First-principles data

compound & symmetry & system & functional & volume [Å³ per atom] & expt. \\
\hline
Sc$_6$In$_2$N & Fm$\bar{3}$m & - & TM & 20 & - \\
Zr2RuPt3Si4 & P-4m2 & at 15 GPa & MS-PBEl & 15 & - \\
ScCu$_4$Sn & F$\bar{4}$3m & - & GGA-PBEsol & 14 & - \\
K$_2$InH$_5$ & P4/mmm & - & GGA-PBEsol & 17 & - \\
C$_{28}$H$_{32}$CdO$_9$ & C2 & at 3 GPa & rVV10 & 8 & C28H32CdO9 (C2) at ambient pressure: volume = 9.73 Å³/atom (295 K, diffraction) \\
Cd$_2$Hg$_2$Te$_3$S & P1 & -3% uniaxial strain along [001] & PET-OMAD-S (machine-learned potential) & 32 & - \\
Hf$_3$Ti$_3$CoSeS & P$\bar{6}$ & - & MACE-MPA-0 (machine-learned potential) & 17 & - \\
SrRuFeP2 & I-4m2 & - & GGA-PBEsol & 17 & - \\